Calculated properties

Task: estimate the r2SCAN+D3(BJ)-ATM result for ordered ZnS0.8Te0.2 in I-4 (remark: doubtful: it includes the strain energy of another functional's geometry).
Answer: formation enthalpy -0.9 eV/atom

Q: What does MACE-MPA-0 (machine-learned potential) give for Al2TaC3 in P-3m1?
A: The mean atomic volume is 10 Å^3/atom.

Task: estimate the optB88-vdW result for LiAuH2 in R-3m.
Answer: Debye temperature derived from elastic moduli 255.3 K

Task: estimate the DFT-PBEsol result for K2PtP2 in Cmcm.
Answer: mean atomic volume 26 Å^3/atom

Q: What does HSE12s give for ordered Sn0.5Ge0.25Si0.25 in P-6m2?
A: The lowest optical phonon frequency at Γ (imaginary shown as negative) is 40.58 cm^-1.

Measurements on unstrained MgBi2O6 (P42/mnm) find a band gap of 1.8 eV (powder, optical band gap).
Task: estimate the DFT-HSE06 result for trirutile-type MgBi2O6 ((001) plane strained biaxially by +0.5%).
Answer: calculated bandgap energy 1.2 eV

In experiments on unstrained ZnO (wurtzite, P63mc), the band gap is 3.35 eV (300 K, direct).
Task: estimate the GW (G0W0 from r2SCAN) result for zinc oxide in P6_3mc ((11-20) plane strained biaxially by -1%).
Answer: calculated bandgap energy 2.2 eV

Task: estimate the DFT-PBEsol result for Ga3P2Sb in I-4m2 (at 6 GPa).
Answer: mean atomic volume 21 Å^3/atom

Task: estimate the DFT (LDA) result for CdZn2S3 in I-4m2 ((001) plane strained biaxially by +0.75%).
Answer: mean atomic volume 21 Å^3/atom

Q: What does DFT-PBEsol give for AgAuTe2 in C2/m?
A: The average DOS within approximately ±0.2 eV of the Fermi level is 0.289 states/eV per atom, the average vF is 6.206 10⁵ m/s, the Hill shear modulus is 13.04 GPa, the Hill-averaged Young's modulus is 35.38 GPa, the Hill-averaged Poisson ratio is 0.357 and the longitudinal sound speed in the polycrystalline material is 2.530 km s⁻¹.

Q: What does HISS give for HfPd in P4/nmm?
A: The lowest optical phonon frequency at Γ (imaginary shown as negative) is 110.3 cm^-1.

In experiments on BAs (F-43m), the thermal conductivity is 1180 W/(m K) (zincblende, single crystal, 298 K, isotopically pure 11B, highest of many spots, time-domain thermoreflectance).
Task: estimate the DFT-r2SCAN result for c-boron arsenide.
Answer: direction-averaged lattice contribution to the thermal conductivity at room temperature 1406 W/(m·K) and average κL at room temperature (isotopically pure) 1651 W/(m·K)

Q: What does DFT-PBEsol give for Co5Al4Ge in P4/mmm (+0.5% uniaxial strain parallel to [001])?
A: The mean atomic volume is 11 Å^3/atom.

Task: estimate the DFT-PBEsol result for Hf2CrN3 in Immm.
Answer: mean atomic volume 11 Å^3/atom

Q: What does DFT-PBEsol give for Cr3MnAl2 in P4mm (constrained to the Cr3MnGa2 lattice)?
A: The calculated bandgap energy is 0.0 eV.

Q: What does HSE06+D3 give for C2BiO3 in C2/m?
A: The a-axis length is 10.13 Å, the b is 7.908 Å, the cell parameter along the c axis is 4.312 Å, the crystal density is 5.441 g/cm3, the mean distance to the closest neighbouring atom is 1.533 Å and the conventional unit cell angle β is 97.00 deg.